DFT results

[DFT-r2SCAN] Li3ZnSbO5 (Cm): crystallographic density D_x = 5.00 g/cm³, decomposition energy (negative if stable) = 21 meV atom⁻¹, atomisation energy per atom = 4.20 eV atom⁻¹
[DFT-HSE06] LiCuS (R-3m): calculated VBM–CBM gap = 2.4 eV; vs measured: LiCuS (phase not stated): optical gap 2.0 eV (indirect transition assumed, sputtered film, optical transmission and reflection)
[r²SCAN+rVV10] scheelite-type PbMoO4: V/N = 15 Å³ per atom; vs measured: volume 14.90 Å³/atom (diffraction)
[DFT-r2SCAN] Ba2TiNbO5S (P4mm): E_f = -3.0 eV atom⁻¹
[r²SCAN+rVV10] CaZrF6 (R-3): E_f = -4.1 eV atom⁻¹
[r²SCAN+rVV10] PbBrCl (P4/nmm): V/N = 30 Å³ per atom
[DFT-r2SCAN] NaNbTeS (P63mc): V/N = 22 Å³ per atom
[DFT-HSE06] Ge2OF2 (C2/m): calculated E_g (direct) = 4.39 eV